Task: estimate the DFT (PBEsol) result for CuIn4 [I4/mmm, #139].
Answer: volume 22 Å^3/atom

Q: What does DFT (PBE) give for NbWO4 [Cmmm, #65]?
A: The wavenumber of the lowest-lying optical phonon at the Brillouin zone centre (negative if imaginary) is 131.4 cm⁻¹.

Q: What does PET-OMat-S+D3(BJ) (machine-learned potential) give for a sheet of ordered HfS1.5Se0.5 (in-plane uniaxial ε = +0.75%, ⊥ shortest lattice translation) (remark: without LO-TO splitting)?
A: The highest optical phonon frequency at Γ is 315 cm⁻¹.

Q: What does SevenNet-0 (machine-learned potential) give for PtPdGeSi [Pmn2_1, #31] (uniaxially strained by -1% along [001])?
A: The strain energy per atom is 0.284 meV/atom and the tension-positive uniaxial stress is -0.542 GPa.

Task: estimate the WC result for Pt2PdNiGe4 [Pm, #6] (remark: doubtful: it includes the strain energy of another functional's geometry).
Answer: E_form -0.5 eV atom⁻¹

Q: What does MACE-MPA-0 (machine-learned potential) give for ordered BaTiSe1.5Te1.5 [P-6m2, #187]?
A: The volume is 30 Å^3/atom.

Q: What does DFT (PBE) give for cubic perovskite potassium magnesium fluoride ((110)-plane biaxial strain: +1%)?
A: The volume is 13 Å^3/atom.
Experiment gives unstrained KMgF3 (Pm-3m) a volume of 12.67 Å³/atom (diffraction).

Q: What does rev-vdW-DF2 give for ordered GeS0.25Se0.5Te0.25 [Pm, #6]?
A: The unit-cell edge length a is 4.467 Å, the length of lattice vector b is 3.919 Å, the unit-cell parameter c is 11.02 Å, the volumetric mass density is 5.235 g/cm3, the ⟨dNN⟩ is 2.563 Å and the angle between the a and c axes of the conventional cell is 90.65 deg.

Task: estimate the DFT (r2SCAN) result for HfNb2TiC4 [C2/m] (-1.5% biaxial strain in the (100) plane, other dimensions held).
Answer: calculated E_gap 0.0 eV

Q: What does DFT (PBE) give for ordered Hf0.5Zr0.5O2 [Pmmn, #59]?
A: The electron band mass is 0.99 m_e.

Q: What does DFT (PBEsol) give for ordered Cd0.5Zn0.5PtF6 [P-1, #2]?
A: The E_form is -1.8 eV atom⁻¹.

Task: estimate the hybrid DFT (HSE06) result for ordered MnPS1.5Se1.5 [R3, #146] (under biaxial strain of +1% in the (0001) plane, other dimensions fixed).
Answer: calculated min. direct gap 2.634 eV and maximum local spin moment 4.474 μ_B
In experiments on unstrained MnPS1.5Se1.5 (alloy, layered rhombohedral, MnPSe3 type, R-3), the ordered moment is 4.37 μB (for Mn, 15 K, neutron magnetic PDF).

Q: What does PET-MAD-S 1.6+D3(BJ) (machine-learned potential) give for cubic cesium lead chloride [Pm-3m, #221] (at 2 GPa)?
A: The isotropic aggregate VP is 3.337 km/s, the vt (polycrystal) is 1.608 km/s and the Debye temperature from elastic constants is 166.8 K.
In experiments on CsPbCl3 (cubic perovskite, Pm-3m) at ambient pressure, the longitudinal speed of sound is 2.594 km/s (323 K, isotropic Hill average from single-crystal constants, pulse ultrasonic elastic constants), the transverse speed of sound is 1.166 km/s (single crystal, 323 K, isotropic Hill average from single-crystal elastic constants, ultrasonic pulse) and the Debye temperature is 119 K (single crystal, 323 K, from elastic constants, isotropic Hill average from single-crystal elastic constants, ultrasonic pulse).

Task: estimate the DFT (r2SCAN) result for normal spinel iron orthotitanate (remark: doubtful: it includes the strain energy of another functional's geometry).
Answer: E_form -2.2 eV atom⁻¹
Measurements on Fe2TiO4 (Fd-3m) find a formation enthalpy of -1497.4 kJ/mol, or -2.2171 eV/atom (ulvospinel, 298.15 K).

Task: estimate the DFT (r2SCAN) result for a sheet of TaMoS4.
Answer: density of states N(E) averaged over approximately EF ± 0.2 eV 0.404 states/eV per atom

Q: What does DFT (PBEsol) give for zinc metasilicate [Ibam, #72] (uniaxially strained by +1% along [010], zero transverse strain)?
A: The electron band mass is 0.46 m_e.